First-principles data

- tetragonal Ga2AsP in P-4m2, 3 + 3 superlattice: DFT-PBE volume per atom 22.2 Å³ per atom
- monoclinic SnCl4 (tetrachlorostannane) in P2/c: PBE+D3(BJ) volume per atom 27.2 Å³ per atom
- orthorhombic TaVNb2N4 in Pmm2, 1 + 1 superlattice: DFT (LDA) volume per atom 9.9 Å³ per atom
- CdMgAsI in R3m: AM05 volume per atom 34.0 Å³ per atom
- CdHg2Zn3Se6 in Cm: DFT-PBE volume per atom 26.9 Å³ per atom
- hexagonal Ta2NbVC4 in P-6m2, 2 + 2 superlattice: SevenNet-l3i5 (machine-learned potential) volume per atom 11.2 Å³ per atom
- c-elemental silicon: DFT-PBEsol volume per atom 20.1 Å³ per atom; vs lab value: volume = 20.02 Å³/atom (diffraction)
- monoclinic Sn2Ge2TeSSe2 in Pm, 1 + 1 superlattice: rev-vdW-DF2 volume per atom 25.9 Å³ per atom
- rhombohedral PbCdSeS in R3m: DFT (r2SCAN) volume per atom 24.7 Å³ per atom
- trigonal WMoSe2Te2 in P3m1: rev-vdW-DF2 volume per atom 22.8 Å³ per atom
- stannite Cu2MnSnSe4 in I-42m: DFT-PBE volume per atom 24.2 Å³ per atom
- tetragonal HfZrGeSiO8 in I-4, 1 + 1 superlattice: DFT (r2SCAN) volume per atom 10.1 Å³ per atom
- bcc wolfram: MACE-MPA-0 (machine-learned potential) volume per atom 16.0 Å³ per atom; vs lab value: volume = 15.85 Å³/atom (298 K, diffraction)
- hexagonal PdPtAu2 in P-6m2, 2 + 2 superlattice: DFT-PBEsol volume per atom 15.9 Å³ per atom
- Sr2ZrTiO6 in P4/mmm, 1 + 1 superlattice: DFT (r2SCAN) volume per atom 13.2 Å³ per atom
- trigonal Ni2SnBi in P-3m1, 2 + 2 superlattice: MACE-MPA-0 (machine-learned potential) volume per atom 18.7 Å³ per atom
- Ga2AlInSb4 in Pmm2, 3 + 3 superlattice: SevenNet-0 (machine-learned potential) volume per atom 31.7 Å³ per atom
- tetragonal KLaTi2O6 in P4/mmm: MACE-MPA-0 (machine-learned potential) volume per atom 12.2 Å³ per atom
- SnPbCSi in Pm, 2 + 2 superlattice: PET-OMAD-S (machine-learned potential) volume per atom 22.2 Å³ per atom
- WMoP2As2 in Cm: rSCAN volume per atom 15.8 Å³ per atom
- tetragonal ZnSnSb2 (zinc tin antimonide) in I-42d: PET-MAD-S 1.6 (machine-learned potential) volume per atom 31.4 Å³ per atom
- trigonal ZnCdHg4S2Te4 in P3m1, 2 + 2 superlattice: DFT-PBE volume per atom 32.0 Å³ per atom
- La2Pt4AlGeSi2 in P21/m, 2 + 2 superlattice: MACE-MPA-0 (machine-learned potential) volume per atom 19.2 Å³ per atom
- tetragonal Sr2HfTaO6 in P4/mmm, 1 + 1 superlattice: MACE-MPA-0 (machine-learned potential) volume per atom 13.8 Å³ per atom
- In6N2P2SbAs in P3m1, 1 + 1 superlattice: DFT-PBEsol volume per atom 24.0 Å³ per atom
- tetragonal CeLaTa2SeS in P4mm, 1 + 1 superlattice: SevenNet-l3i5 (machine-learned potential) volume per atom 25.2 Å³ per atom
- AlN in F-43m: DFT-PBE volume per atom 10.7 Å³ per atom; vs lab value: AlN (P63mc): volume = 10.43 Å³/atom (diffraction)
- ZB gallium monoarsenide: DFT (r2SCAN) volume per atom 22.7 Å³ per atom; vs lab value: volume = 22.59 Å³/atom (diffraction)
- trigonal CoIr in P-3m1, 3 + 3 superlattice: DFT-PBE volume per atom 13.0 Å³ per atom
- monoclinic MnFeCoNi2 in Pc, 2 + 2 superlattice: DFT-PBE volume per atom 11.6 Å³ per atom
- trigonal In2Ga2P2SbAs in P3m1, 2 + 2 superlattice: DFT-PBE volume per atom 26.9 Å³ per atom
- cubic potassium metatantalate: MACE-MPA-0 (machine-learned potential) volume per atom 13.1 Å³ per atom; vs lab value: volume = 12.69 Å³/atom (298 K, diffraction)